With PBEsol ΔSCF, scaled to measurement, we obtain for BaZnGeS4 (I222) an estimated lowest 4f→5d absorption energy of Ce³⁺ of 3.34 eV.
With PBEsol ΔSCF, scaled to measurement, we obtain for Cs3LaI6 (P42/m) an estimated lowest 4f→5d absorption energy of Ce³⁺ of 3.34 eV.
With PBEsol ΔSCF, scaled to measurement, we obtain for K2TlGdI6 (C2) an estimated lowest 4f→5d absorption energy of Ce³⁺ of 3.40 eV.
Calculations on Sr3Ga3SbSi2O14 (P321) with r2SCAN+U ΔSCF, scaled to measurement yield an estimated lowest 4f→5d absorption energy of Ce³⁺ of 3.74 eV.
Calculations on La4Al6O15 (C2/c) with r2SCAN+U ΔSCF, scaled to measurement yield an estimated lowest 4f→5d absorption energy of Ce³⁺ of 3.87 eV.
Calculations on Sr3GeO5 (I4cm) with PBEsol ΔSCF, scaled to measurement yield an estimated lowest 4f→5d absorption energy of Ce³⁺ of 2.85 eV.
Calculations on LiYI4 (P2/c) with r2SCAN+U ΔSCF, scaled to measurement yield an estimated lowest 4f→5d absorption energy of Ce³⁺ of 3.15 eV.
Calculations on Sr4ZrO6 (R-3c) with r2SCAN+U ΔSCF, scaled to measurement yield an estimated lowest 4f→5d absorption energy of Ce³⁺ of 2.21 eV.
With PBEsol ΔSCF, scaled to measurement, we obtain for BaY2Si2O7F2 (P-1) an estimated lowest 4f→5d absorption energy of Ce³⁺ of 3.65 eV.
With PBEsol ΔSCF, scaled to measurement, we obtain for Sr2Mg(BO3)2 (C2/m) an estimated lowest 4f→5d absorption energy of Ce³⁺ of 3.48 eV.
With PBEsol ΔSCF, scaled to measurement, we obtain for Sr3Al2O6 (I4/mmm) an estimated lowest 4f→5d absorption energy of Ce³⁺ of 1.86 eV.
Calculations on Gd3Al5O12 (Ia-3d) with PBEsol ΔSCF, scaled to measurement yield an estimated lowest 4f→5d absorption energy of Ce³⁺ of 2.58 eV.